{"compound": "Al₃BP₃As", "space_group": "Pmm2, orthorhombic", "method": "DFT-r2SCAN", "frequency of the lowest Γ-point optical mode (negative values denote imaginary frequencies) [1/cm]": 101.1}
{"compound": "BiAgO₃", "space_group": "C2/m, monoclinic", "method": "r²SCAN+D4", "cell volume per atom [Å3/atom]": 15.1, "experimental value": "BiAgO3 (R-3): volume 14.81 Å³/atom (diffraction)"}
{"compound": "VZrTaN₃", "space_group": "P6̄, hexagonal", "method": "r²SCAN+SOC", "cell volume per atom [Å3/atom]": 11.0}
{"compound": "CaO₂", "space_group": "C2/c, monoclinic", "method": "PET-OMAD-S (machine-learned potential)", "Debye temperature from elastic constants [K]": 533.8}
{"compound": "Cs3TaO2S2", "space_group": "Imm2", "system": "on the lattice of Cs3VO2S2", "method": "DFT-r2SCAN", "remark": "doubtful: it relaxed to a cell whose proportions differ from the given one's by over 8%", "calculated lowest direct band-gap energy E_dir [eV]": 3.781}
{"compound": "Ga₂AuZr", "space_group": "P4/mmm, tetragonal", "system": "at 1.5 GPa", "method": "HISS", "calculated bandgap [eV]": 0.00}
{"compound": "ordered Ta₀.₇₅Nb₁.₂₅Mo", "space_group": "I4/mmm, tetragonal", "method": "DFT-PBEsol", "bulk modulus K [GPa]": 219}
{"compound": "Co₄Al₃Si₄", "space_group": "I4̄3m, cubic", "method": "DFT-PBEsol", "calculated bandgap [eV]": 0.00}
{"compound": "Ag₂SrSe₂", "space_group": "P3̄m1, trigonal", "method": "DFT-PBEsol", "bulk modulus K [GPa]": 57}
{"compound": "Ca₂SrAs₂", "space_group": "P3̄m1, trigonal", "method": "DFT-PBEsol", "formation energy per atom [eV/atom]": -1.17}
{"compound": "ordered Sr₀.₅Ca₀.₅CuSi", "space_group": "P4mm, tetragonal", "system": "on the lattice of SrCaIr2Si2", "method": "DFT-PBEsol", "ρ × λ parallel to the c axis [10⁻¹⁶ Ω m²]": 31.65}
{"compound": "In₂TlCsCl₄", "space_group": "P2/m, monoclinic", "method": "AM05", "remark": "doubtful", "orientationally averaged effective hole mass (harmonic average) [m0]": 1.320}
{"compound": "PtAu", "space_group": "R-3m", "method": "EAM (force field)", "cell volume per atom [Å3/atom]": 17.1}
{"compound": "1T-TaTe2", "space_group": "P-3m1", "method": "vdW-DF-cx", "density of electronic states g(E) within roughly 0.2 eV on either side of the Fermi level [states/eV per atom]": 0.605, "Fermi velocity averaged over the Fermi surface [10⁵ m/s]": 5.197}
{"compound": "ordered In₂S₀.₅Se₀.₅", "space_group": "C2/m, monoclinic", "method": "PET-OMAD-S (machine-learned potential)", "cell volume per atom [Å3/atom]": 25.6}
{"compound": "MnNb", "space_group": "Pm-3m", "method": "DFT-r2SCAN", "cell volume per atom [Å3/atom]": 14.2}